1. KSnH [Ama2], (100) surface plane, 7.0 Å film: HSE06 ionization potential 2.9 eV
2. Cs2AgCuBr6 [I4/mmm], (100) surface, 7.4 Å film: HISS+SOC ionization potential 7.3 eV
3. YW4Cu3O12 [Im-3]: HSE06 near-Fermi-level density of states (DOS, window half-width ≈ 0.4 eV) 0.292 states/eV per atom
4. Au4In3Sb [Cm]: PET-OMat-S (machine-learned potential) bulk elastic modulus 67 GPa
5. CaH2O2 [P-3m1], neutral interstitial O (O_{i}), 45-atom cell: r²SCAN+D3(BJ) maximum host-atom displacement 1.054 Å
6. SrPdF6 [R-3m], (11-20) surface plane, 3.6 Å film: PBEsol+DMFT largest screened d-shell local moment in the paramagnetic phase 0.000 μB, maximum instantaneous local moment of a d shell 0.999 μB
7. La2O3 [C2/m], F substituting for O (6-fold site), under -1% of biaxial strain in the (11-20) plane, 1 in 18: rSCAN (remark: doubtful) total magnetization of the cell 0.001 μB, largest local spin magnetic moment μ_spin 0.000 μB
8. AuAg4In [Cmmm]: r²SCAN+SOC cell volume per atom 18 Å³ per atom
9. CrCo7Rh [Imm2]: r²SCAN (remark: doubtful) crystallographic density Dx 9.121 g/cc, mean NN distance 2.484 Å, lattice parameter along the a axis 3.557 Å, unit cell dimension b 7.639 Å, unit-cell parameter c 7.602 Å, mean Rh–neighbor distance (12 nearest neighbors) 2.554 Å
10. RbMgCrBr6 [P312], (11-20) surface plane, 13.3 Å film: r²SCAN+rVV10 magnetic moment per atom 0.3 Bohr magnetons per atom
11. Bi2Sb2S3Se3 [Pmc21]: HISS computed electronic band gap 1.7 eV
12. Heusler TiPd2Al [Fm-3m], Mo on the Ti site (Mo_{Ti}), 1 in 8: HSE03 near-Fermi-level density of states (DOS, window half-width ≈ 0.4 eV) 0.589 states/eV per atom
13. TaNb5Co4Cu2 [I4/mmm]: r²SCAN cell volume per atom 14 Å³ per atom
14. orthorhombic Cu3AsS4, Sb on the Cu site (Sb_{Cu}) (site 1 of 2), 1 in 12: PBEsol (remark: doubtful) computed maximum gap around the Fermi energy 0.235 eV [experimental value: undoped Cu3AsS4 (Pmn21): band gap 1.24 eV]
15. Pt7Ag5 [C2/m], (001) surface plane, 13.7 Å film: v2-sregTM WF 5.3 eV
16. Ti6CrIr5 [Cmmm]: PBEsol formation energy per atom -0.8 eV atom⁻¹